DFT results

1. In5Zn2Sc4 (P2/m, monoclinic): DFT (r2SCAN) magnetisation 0.024 T, spin polarisation at Fermi level 5 %
2. MnGe (manganese monogermanide) (P6/mmm, hexagonal): DFT (r2SCAN) magnetisation 0.85 T, spin polarisation at Fermi level -27 % [observed: MnGe (cubic B20 (FeSi type), P213): saturation moment per atom = 1 μB (ceramic, high-field magnetisation)]
3. CsKReS4 (P21/m): r2SCAN+rVV10 magnetisation 0.056 T, spin polarisation at Fermi level 100 %
4. Nb3CrS6 (P6322, hexagonal): DFT (r2SCAN) magnetisation 0.20 T, spin polarisation at Fermi level 88 % [observed: saturation moment per atom = 0.32 μB (hexagonal Nb3CoS6 type, single crystal, 2 K, SQUID magnetometry)]
5. Cr2TiSi6 (C222, orthorhombic): DFT (r2SCAN) magnetisation 0.20 T, spin polarisation at Fermi level -26 %
6. Ga2Ca2Sr3 (C2/m, monoclinic): DFT (r2SCAN) magnetisation 0.009 T, spin polarisation at Fermi level -28 %
7. Ca2CuP2O8 (P-1, triclinic): DFT (r2SCAN) magnetisation 0.069 T
8. Mn2Co3Li7O12 (C2/m, monoclinic): r2SCAN+U magnetisation 0.36 T